First-principles data

* SC16 gallium monoarsenide: GGA-PBEsol cell volume per atom 21 Å3/atom; vs expt.: GaAs (F-43m): volume = 22.59 Å³/atom (diffraction)
* trigonal SiC (carborundum) (P3m1), uniaxial strain ε = +2% along [1-100]: GFN1-xTB (tight binding) cell volume per atom 11 Å3/atom; vs expt.: unstrained SiC (R3m): volume = 10.33 Å³/atom (diffraction)
* rhombohedral NbMoS4 (R3m), under an applied pressure of 1.5 GPa: rev-vdW-DF2 cell volume per atom 18 Å3/atom
* SnSeO5 (C2/c), at 6 GPa: GGA-PBEsol cell volume per atom 13 Å3/atom
* monoclinic CF4 (perfluoromethane) (C2/c), under an applied pressure of 4 GPa: vdW-DF2 cell volume per atom 10 Å3/atom; vs expt.: CF4 (C2/c) at ambient pressure: volume = 13.28 Å³/atom (diffraction)
* monoclinic Zr8MnNi (C2/m), uniaxial strain ε = -1.5% along [010]: r²SCAN cell volume per atom 20 Å3/atom
* cubic TiNi5 (F-43m): HSE cell volume per atom 11 Å3/atom
* tetragonal ordered BaMg2Zn0.5Cd0.5Ni (P4mm): r2SCAN+rVV10 cell volume per atom 24 Å3/atom
* tetragonal Ti8NiCu3 (P4/mmm): PET-OMat-S (machine-learned potential) cell volume per atom 15 Å3/atom
* orthorhombic ordered Hf1.5Ti0.5CrSi2 (Amm2), uniaxial strain ε = -1% along [100]: PET-MAD-S 1.6 (machine-learned potential) cell volume per atom 15 Å3/atom
* rhombohedral Bi2Se3 (R-3m), -0.5% uniaxial strain along [11-20]: GFN1-xTB (tight binding) cell volume per atom 26 Å3/atom; vs expt.: unstrained Bi2Se3 (R-3m): volume = 28.38 Å³/atom (diffraction)
* orthorhombic PdCoCu4 (Pmmm): SevenNet-l3i5 (machine-learned potential) cell volume per atom 12 Å3/atom